| crystal | space group | system | observed | functional | remark | result |
|---|---|---|---|---|---|---|
| Fe2Co3MnNi2 | Pmmm | - | - | DFT-PBEsol | - | ρ 8.807 g/cm³; average nearest-neighbor distance ⟨d_NN⟩ 2.433 Å; a 3.377 Å; b-axis length 3.554 Å; average distance from the Mn site to its 12 nearest neighbors 2.520 Å |
| Zn2CdMn3 | Cmmm | - | - | MACE-MPA-0 (machine-learned potential) | - | bulk elastic modulus 89 GPa |
| Co4GeSi3 | R3 | - | - | DFT-r2SCAN | - | V/N 11 Å³ per atom |
| Gd2MnNiO6 | P21/c | - | - | PBE+U | - | largest atomic spin magnetic moment 6.850 μB |
| Si2GeO6 | C222 | under 7.5 GPa | - | rigid-ion Morse (force field) | - | V/N 14 Å³ per atom |
| Bi4Ga4CdNi | C222 | under 4.5 GPa | - | DFT-PBEsol | - | V/N 22 Å³ per atom |
| PbGe7 | Pmm2 | +4.5% [100]/[010] shear strain | - | LAK | - | density of states N(E) averaged over approximately E_F ± 0.2 eV 0.021 states/eV per atom |
| TaSbS5 | I4mm | - | - | SevenNet-l3i5 (machine-learned potential) | without LO-TO splitting | maximum zone-center phonon frequency (no LO-TO splitting) 499 cm⁻¹ |
| CdPbTe2 | P-6m2 | under 1.5 GPa | - | revTPSS | - | density of states N(E) averaged over approximately E_F ± 0.2 eV 0.426 states/eV per atom |
| Sb2SeTe2 | - | sheet | - | DFT-PBE | without LO-TO splitting | maximum zone-center phonon frequency (no LO-TO splitting) 180 cm⁻¹ |
| ZrZnBr6 | R-3 | - | - | DFT-PBE | - | direction-averaged hole mass m_h (harmonic mean) 0.668 mₑ |
| CrB-type NiHf | - | - | - | DFT-PBEsol | - | V/N 16 Å³ per atom |
| AlGa2SbAs2 | Cm | (001)-plane biaxial strain: -2% | - | DFT-PBEsol | - | direction-averaged hole mass m_h (harmonic mean) 0.112 mₑ; strain-induced change in total energy 7.641 meV/atom; mean in-plane stress σ_∥ (positive = tensile) -2.471 GPa |
| MgZn2In2O6 | R3m | +1.6% biaxial strain in the (0001) plane | - | DFT-PBE | doubtful | direction-averaged hole mass m_h (harmonic mean) 2.977 mₑ |
| SnSi9 | I-4 | - | - | DFT-PBEsol | doubtful | m_e* 0.26 mₑ |
| tsumoite (BiTe) | - | - | - | rVV10 | - | elastic constant C44 26.22 GPa; Hill-averaged Poisson ratio 0.266 |
| GaPtLi2 | F-43m | +3% equibiaxial strain in (110), other strain components zero | - | DFT-PBEsol | - | density of states N(E) averaged over approximately E_F ± 0.2 eV 0.353 states/eV per atom; Fermi-surface average of v_F 8.351 10⁵ m/s; strain-induced change in total energy 14.73 meV/atom; mean in-plane stress σ_∥ (positive = tensile) 5.443 GPa |
| PdBi | P63/mmc | - | volume = 22.04 Å³/atom (diffraction) | MS2 | - | V/N 22 Å³ per atom |
| LiSbS2 | C2/c | (100)-plane biaxial strain: +1% | LiSbS2 (C2/c): a = 8.021, b = 7.924, c = 6.699 Å (293 K, powder X-ray diffraction, on the paper's own axes) | DFT-PBEsol | - | a 7.583 Å; b-axis length 7.672 Å; c 6.716 Å; ρ 4.008 g/cm³; average nearest-neighbor distance ⟨d_NN⟩ 2.608 Å; distance from lithium to the closest atom in its first coordination shell 2.668 Å |
| TaTiC2 | P4/mmm | - | - | DFT-r2SCAN | doubtful: it includes the strain energy of another functional's geometry | E_f -0.9 eV/atom |
| Al2InSc2N5 | Immm | +1.5% strain applied along the [100] axis | - | DFT-r2SCAN | - | longest Sc–X distance (X = first-shell neighbor) 2.311 Å; mean ε_trans -0.296 % |
| Hf3Sn4GeN8 | Pm | (100)-plane biaxial strain: +0.5% | - | DFT-PBE | - | m_e* 0.47 mₑ |
| NbMoCr2N2 | P4mm | - | - | DFT-PBE | - | V/N 11 Å³ per atom |
| Nb2ZrN3 | P-3m1 | under 6 GPa | - | DFT-PBEsol | - | V/N 11 Å³ per atom |
| ZrSiSe4 | P-4m2 | under 4 GPa | - | DFT-PBEsol | - | density of states N(E) averaged over approximately E_F ± 0.2 eV 0.190 states/eV per atom |
| high tridymite (SiO2) | - | - | - | DFT-r2SCAN | doubtful | direction-averaged hole mass m_h (harmonic mean) 1.472 mₑ |
| TiGe | Fm-3m | - | - | SCAN | - | density of states N(E) averaged over approximately E_F ± 0.2 eV 0.261 states/eV per atom; Fermi-surface average of v_F 3.860 10⁵ m/s |
| TiZrN | Cmmm | +2% strain applied along the [010] axis | - | PET-OMAD-S (machine-learned potential) | - | strain-induced change in total energy 4.782 meV/atom; applied uniaxial stress (σ > 0 for tension) 5.465 GPa |
| InAg | P3m1 | +0.8% strain applied along the [0001] axis | - | DFT-r2SCAN | - | V/N 21 Å³ per atom |
| ScGe2GaTe5 | P3m1 | (0001)-plane biaxial strain: +1% | - | rVV10 | - | out-of-plane strain ε_⊥ for the (0001) orientation -1.400 % |
| NaInSe | P4/mmm | - | - | DFT-r2SCAN | doubtful: it includes the strain energy of another functional's geometry | E_f -0.6 eV/atom |
| Rh3Nb | Pm-3m | - | a = 3.865 Å (diffraction) | DFT-PBEsol | - | ρ 11.74 g/cm³; average nearest-neighbor distance ⟨d_NN⟩ 2.718 Å; a 3.844 Å; average distance from the Rh site to its 12 nearest neighbors 2.718 Å |